| Compound | Space group | System | Method | Calculated bandgap energy [eV] | lab value |
|---|---|---|---|---|---|
| AlCsH2 | #63 | - | evGW0@r2SCAN | 2.1 | - |
| Ag2IrTi | #123 | - | r2SCAN+SOC | 0.0 | - |
| In2NaCsO2 | #8 | - | DFT-HSE06 | 1.2 | - |
| MgNaP | #129 | - | DFT-PBEsol | 1.6 | - |
| Co2Cr | #12 | constrained to the CrRh2 lattice | PBEsol+DMFT | 0.0 | - |
| manganese disulfide (MnS2) | #166 | - | DFT-HSE06 | 0.3 | MnS2 (Pa-3): band gap 2.0 eV (approximate value quoted from Zhou et al.) |
| AlBP2 | #115 | at a pressure of 12 GPa | DFT-HSE06 | 1.1 | - |
| Zr2Cu4Se3S3 | #8 | (001) plane strained biaxially by -4.5%, remaining dimensions unchanged | DFT-HSE06 | 0.9 | - |
| Zr2GeSiO8 | #82 | - | DFT-HSE06 | 5.9 | - |
| Sn4Pb2Te3Se3 | #12 | - | PBE0+SOC | 0.6 | - |
| gallium niobate (GaNbO4) | #216 | - | WC | 5.2 | - |
| Mg4SSe3 | #221 | at a pressure of 6 GPa | rMGGAC | 3.2 | - |
| B20 RuGe | #198 | -1% uniaxial strain parallel to [111] | HSE12s | 0.6 | unstrained RuGe (B20 cubic, P213): band gap 0.15 eV (ceramic, electrical resistivity) |
| ZnMgTe2 | #115 | under uniaxial strain of +2.4% in the [001] direction, other dimensions fixed | DD-r2SCANH | 2.7 | - |
| Pb4SiGe5 | #8 | - | AM05 | 0.0 | - |
| Mg5CaAs4 | #164 | ε_biax = -1.5% in the (10-10) plane | DFT-HSE06 | 1.5 | - |
| CdRh | #198 | constrained to the RhSn lattice | DFT-HSE06 | 0.0 | - |
| Sc2NO | R-3m | - | DFT-HSE06 | 0.0 | - |
| SnGaK | #194 | - | HSE12s | 0.5 | - |
| Ca2KRbP2 | #99 | constrained to the RbKCa2As2 lattice | DFT-HSE06 | 2.0 | - |
| CaC2N2Se2 | #15 | +1.2% uniaxial strain parallel to [010] | DFT-HSE06 | 4.1 | - |
| MnAsSe4 | #2 | - | DFT-HSE06 | 0.0 | - |
| SnHfBa4O8 | #65 | - | SCAN | 3.9 | - |
| YScO3 | #148 | - | DFT-HSE06 | 6.2 | YScO3 (phase not stated): band gap 5.8 eV (film, co-sputtered on Ge) |